formula  space group  functional  remark  result  lab value
cubic PbF2  -  vdW-DF-cx  -  lattice constant a 5.924 Å  a = 5.94 Å (β, fluorite)
Ba3V4O13  C2/c  HSE06+D3  -  lattice constant a 15.803 Å; lattice constant b 8.799 Å; lattice constant c 10.125 Å; cell angle β 112.01 degrees  a = 16.107, b = 8.949, c = 10.171 Å (powder XRD, on the paper's own axes)
Pr3Ga3Ge2O10S3  P-62c  revPBE  -  lattice constant a 10.309 Å; lattice constant c 7.516 Å  -
pyrite-type SiAs2  -  r²SCAN  -  lattice constant a 6.056 Å  a = 6.023 Å (diffraction)
Heusler Co2TiGa  -  GGA-PBEsol  -  lattice constant a 5.753 Å  a = 5.844 Å (diffraction)
Pb7O4(BO3)Br3  C2/c  B3LYP  it relaxed far from the starting structure  lattice constant a 17.405 Å; lattice constant b 9.060 Å; lattice constant c 22.376 Å; cell angle β 99.09 degrees  -
fcc Pb  -  OFR2  -  lattice constant a 4.932 Å  a = 4.949 Å (293 K)
cubic EuF2  -  r2SCAN+rVV10  -  lattice constant a 5.775 Å  a = 5.84 Å (powder diffraction)
chalcopyrite AgAlSe2  -  BLYP  -  lattice constant a 6.148 Å; lattice constant c 11.300 Å  a = 5.968, c = 10.77 Å (chalcopyrite, 298 K)
rocksalt LiCl  -  optB86b-vdW  -  lattice constant a 5.096 Å  a = 5.14 Å (rock-salt, 323 K, salt in PDMS foam, dry N2, partly dehydrated, in situ XRD)
scheelite SrWO4  -  PBE0  -  lattice constant a 5.445 Å; lattice constant c 11.965 Å  a = 5.405, c = 11.9 Å (tetragonal)
B2 ScRh  Pm-3m  B3LYP  -  lattice constant a 3.239 Å  a = 3.206 Å (experimental lattice constant quoted from earlier work)
defect chalcopyrite HgIn2Te4  -  GGA-PBEsol  -  lattice constant a 6.249 Å; lattice constant c 12.347 Å  a = 6.186, c = 12.37 Å (defect chalcopyrite, 298 K, structure assignment marked uncertain)
Nd3Ga3Ge2O10S3  P-62c  DFT-LDA  -  lattice constant a 9.905 Å; lattice constant c 7.252 Å  a = 10.016, c = 7.337 Å (hexagonal, single crystal)
orthorhombic SiSe2  -  rev-vdW-DF2  -  lattice constant a 5.986 Å; lattice constant b 9.437 Å; lattice constant c 5.898 Å  a = 5.76, b = 6.03, c = 9.76 Å (diffraction, on the paper's own axes)
K4Ge(P2S6)2  C2/c  r2SCAN+rVV10  -  lattice constant a 11.992 Å; lattice constant b 7.764 Å; lattice constant c 23.176 Å; cell angle β 99.81 degrees  -
Ag2Nb(S2)(P2S6)  Pnma  vdW-DF-cx  -  lattice constant a 12.094 Å; lattice constant b 26.502 Å; lattice constant c 6.705 Å  a = 12.219, b = 26.372, c = 6.752 Å (diffraction, on the paper's own axes)
α-Ag3VO4  -  PBE+U  -  lattice constant a 10.504 Å; lattice constant b 5.132 Å; lattice constant c 10.206 Å; cell angle β 116.43 degrees  a = 10.188, b = 4.975, c = 10.201 Å (single crystal, 153 K, single-crystal X-ray diffraction, on the paper's own axes)
monoclinic MoO2  P21/c  rVV10  -  lattice constant a 5.610 Å; lattice constant b 4.919 Å; lattice constant c 5.703 Å; cell angle β 119.81 degrees  a = 5.618, b = 4.867, c = 5.637 Å (monoclinic, powder XRD, on the paper's own axes)
BaMn2P2  I4/mmm  r²SCAN  -  lattice constant a 4.038 Å; lattice constant c 13.079 Å  a = 4.038, c = 13.065 Å (ThCr2Si2-type tetragonal, 300 K, powder XRD)
CaTiSiO5  C2/c  revPBE+D3  -  lattice constant a 6.556 Å; lattice constant b 8.725 Å; lattice constant c 7.033 Å; cell angle β 113.56 degrees  -
chalcocyanite (CuSO4)  -  vdW-DF2  -  lattice constant a 8.613 Å; lattice constant b 6.858 Å; lattice constant c 5.021 Å  a = 8.39, b = 6.69, c = 4.83 Å (diffraction, on the paper's own axes)
D024 ZrPd3  P63/mmc  optB86b-vdW  -  lattice constant a 5.640 Å; lattice constant c 9.268 Å  a = 5.612, c = 9.235 Å
1T-TiTe2  P-3m1  rev-vdW-DF2  -  lattice constant a 3.753 Å; lattice constant c 6.526 Å  a = 3.777, c = 6.498 Å (CdI2 type, X-ray diffraction)
gamma-Ge3N4  Fd-3m  GGA-PBEsol  -  lattice constant a 8.231 Å  a = 8.213 Å (powder, X-ray diffraction)
PrLuSe3  Cmcm  RPBE  -  lattice constant a 4.088 Å; lattice constant b 13.330 Å; lattice constant c 10.100 Å  a = 4.005, b = 12.996, c = 9.865 Å (single crystal, 193 K, single-crystal X-ray diffraction, on the paper's own axes)
Cs3As  P63cm  DFT-LDA  -  lattice constant a 10.330 Å; lattice constant c 10.837 Å  a = 10.783, c = 11.147 Å (single crystal, 293 K, single-crystal X-ray diffraction)
CaSiN2  Pbca  r²SCAN  -  lattice constant a 5.116 Å; lattice constant b 10.188 Å; lattice constant c 14.787 Å  a = 5.123, b = 10.207, c = 14.823 Å (150 K, X-ray diffraction, on the paper's own axes)
NaSmP2S6  P21/c  r²SCAN  -  lattice constant a 11.722 Å; lattice constant b 7.356 Å; lattice constant c 11.123 Å; cell angle β 111.60 degrees  -
TbVO4  I41/amd  PBE+U  -  lattice constant a 7.227 Å; lattice constant c 6.337 Å  a = 7.183, c = 6.331 Å (tetragonal zircon, diffraction)
marcasite-type RuAs2  -  optB88-vdW  -  lattice constant a 5.482 Å; lattice constant b 6.253 Å; lattice constant c 3.024 Å  a = 5.428, b = 6.183, c = 2.969 Å (diffraction, on the paper's own axes)
RuIn3  P42/mnm  r2SCAN+D3  -  lattice constant a 6.996 Å; lattice constant c 7.248 Å  a = 6.995, c = 7.236 Å (powder X-ray diffraction)